Computed values

We ran r²SCAN on GaInO3 [R-3c] (remark: doubtful: it includes the strain energy of another functional's geometry) and found that its E$_{form}$ is -1.87 eV per atom. When Cu2Se (F-43m) is measured, the volume is 16.60 Å³/atom (diffraction). When cubic Cu$_{2}$Se is calculated with PET-OMat-S (machine-learned potential), the volume per atom is 16.5 Å³/atom. When Cd$_{3}$MgO$_{8}$Zn$_{4}$ [Pm, no. 6] is calculated with MACE-MPA-0 (machine-learned potential), the E$_{form}$ is -1.53 eV per atom. We ran PBEsol on Au$_{3}$Ni$_{3}$Sn$_{2}$ [P$\bar{6}$m2, no. 187] and found that its E$_{form}$ is -0.02 eV per atom. When In2Sb2AlP5 [Cm] is calculated with SevenNet-l3i5 (machine-learned potential) (remark: doubtful: it relaxed to a cell whose proportions differ from the given one's by over 8%), the E$_{form}$ is -0.06 eV per atom. When Co$_{2}$Fe$_{2}$MnNi$_{7}$ [Amm2, no. 38] ((001) in-plane biaxial strain of -3.6%) is calculated with PBEsol, the lattice parameter along the a axis is 3.412 Å, the unit-cell edge length b is 4.726 Å, the unit-cell parameter c is 15.10 Å, the density is 9.483 g/cm3, the avg. NN distance r$_{NN}$ is 2.359 Å and the min. Fe–1NN distance is 2.363 Å. We ran PBEsol on CdSeTeZn [P3m1, no. 156] (remark: without LO-TO splitting) and found that its ω$_{max}$(Γ) is 206 cm^-1. We ran PBEsol on AlO$_{4}$ScZn [R3m, no. 160] ((0001) in-plane biaxial strain of -2%) and found that its ε$_{zz}$ (z normal to the (0001) plane) is 1.706 %. We ran PBEsol on NbRuIrCo [Pmmm] and found that its electronic DOS in a window of about ±0.2 eV centered on the Fermi energy is 0.864 states/eV per atom, its average Fermi velocity is 4.025 10⁵ m/s, its Voigt–Reuss–Hill shear modulus is 160.5 GPa, its Young's modulus (Voigt–Reuss–Hill average) is 408.8 GPa, its Voigt-Reuss-Hill Poisson ratio ν$_{VRH}$ is 0.274 and its aggregate compressional wave velocity V$_{P}$ is 6.143 km/s. When MoO$_{5}$W [Amm2, no. 38] is calculated with PBEsol, the electronic DOS in a window of about ±0.2 eV centered on the Fermi energy is 0.324 states/eV per atom. When GeO$_{2}$Sn [P4mm, no. 99] is calculated with rev-vdW-DF2, the density is 5.762 g/cm3, the avg. NN distance r$_{NN}$ is 2.141 Å, the lattice parameter along the a axis is 3.727 Å, the unit-cell parameter c is 18.53 Å and the average Ge-site bond length (4 nearest neighbors) is 2.114 Å. We ran HSE06@PBE on a two-dimensional structure of MoSe$_{4}$W and found that its E$_{vac}$ − E$_{CBM}$ is 3.35 eV. When IrSn (P63/mmc) is measured, the volume is 19.05 Å³/atom (diffraction). We ran PBE on NiAs-type IrSn and found that its volume per atom is 20.1 Å³/atom. When NiPd$_{2}$PtSi$_{4}$ [Pm, no. 6] ((001) in-plane biaxial strain of +2%) is calculated with r²SCAN, the electronic DOS in a window of about ±0.2 eV centered on the Fermi energy is 0.227 states/eV per atom. We ran PBEsol on GaInSe$_{3}$ [C2/m, no. 12] and found that its avg. 1NN shell distance (Se site) is 2.612 Å. When GeTi2SnO6 [Fm-3m] is calculated with SevenNet-l3i5 (machine-learned potential), the K$_{0}$ is 194 GPa. We ran MACE-MPA-0 (machine-learned potential) on AlAs$_{4}$Ga$_{3}$ [Cm, no. 8] ((001) in-plane biaxial strain of +1%) and found that its strain energy is 1.581 meV atom⁻¹ and its ⟨σ$_{∥}$⟩ (tension positive) is 1.057 GPa. We ran PBEsol on Ta2Nb3As5 [C2/m] (at 9 GPa) and found that its electronic DOS in a window of about ±0.2 eV centered on the Fermi energy is 0.589 states/eV per atom. When MoSe$_{6}$Sn$_{2}$ [C2/m, no. 12] (at the lattice parameters of MoSn$_{2}$S$_{6}$) is calculated with r²SCAN+rVV10, the computed bandgap energy is 0.00 eV. We ran LDA on In2Ga3NAs4 [R3m] and found that its computed bandgap energy is 0.00 eV. In the lab, unstrained GaInP2 (alloy, F-43m) shows a band gap of 1.9 eV (295 K). When GaInP$_{2}$ [P3m1, no. 156] (+2% uniaxial deformation along [0001]) is calculated with HSE06@PBE, the computed bandgap energy is 1.37 eV. We ran PBEsol on KLaO$_{6}$Ti$_{2}$ [I$\bar{4}$2m, no. 121] and found that its E$_{form}$ is -3.14 eV per atom. When CoFeMnNi [Pmm2, no. 25] is calculated with PBEsol, the lattice parameter along the a axis is 2.475 Å, the unit-cell edge length b is 3.456 Å, the unit-cell parameter c is 4.937 Å, the density is 8.983 g/cm3, the avg. NN distance r$_{NN}$ is 2.442 Å and the min. Fe–1NN distance is 2.429 Å. When Ag$_{2}$K$_{2}$SeTe [P4mm, no. 99] is calculated with PBEsol (remark: without LO-TO splitting), the ω$_{max}$(Γ) is 143 cm^-1.